Crystal & Space group & System & Functional & Remark & Result & measured \\
\hline
CaAgGa$_6$ & P4/mmm & at 5 GPa & BEEF-vdW & - & density of electronic states g(E) within roughly 0.2 eV on either side of the Fermi level 0.281 states/eV per atom & - \\
CoPd & Pmma & -1.5% biaxial strain in the (001) plane & PBEsol & - & magnetic moment per atom 1.11 μB/atom & unstrained CoPd (alloy, Fm-3m): saturation moment per atom = 1.165 μB (magnetic induction) \\
CuAlTe$_2$ & Pmn2$_1$ & - & HSE06 & doubtful: it includes the strain energy of another functional's geometry & formation enthalpy -0.43 eV per atom & - \\
Co$_3$Pt$_2$PdNi$_2$ & Pmmm & - & SevenNet-0 (machine-learned potential) & - & Hill shear modulus 61.42 GPa; E$_{VRH}$ 166.3 GPa; ν$_{VRH}$ 0.354; longitudinal sound velocity v$_l$ (polycrystalline) 4.604 km s⁻¹; transverse elastic wave velocity in the polycrystal 2.188 km s⁻¹; Debye temperature (elastic) 313.4 K & - \\
EuCoRh4P2 & Immm, no. 71 & - & PET-OMat-S (machine-learned potential) & without LO-TO splitting & top zone-centre optical mode 409 cm^-1 & - \\
NbWGe$_2$Si$_2$ & C2/m & - & LDA & - & density of electronic states g(E) within roughly 0.2 eV on either side of the Fermi level 0.263 states/eV per atom & - \\
Ti$_2$CoPt$_2$Si$_4$ & P$\bar{3}$m1 & - & WC & doubtful: it includes the strain energy of another functional's geometry & formation enthalpy -0.68 eV per atom & - \\
Cd$_3$Dy & I4/mmm & -1.2% uniaxial strain along [110] & PBEsol & - & average strain perpendicular to the loading direction 0.612 % & - \\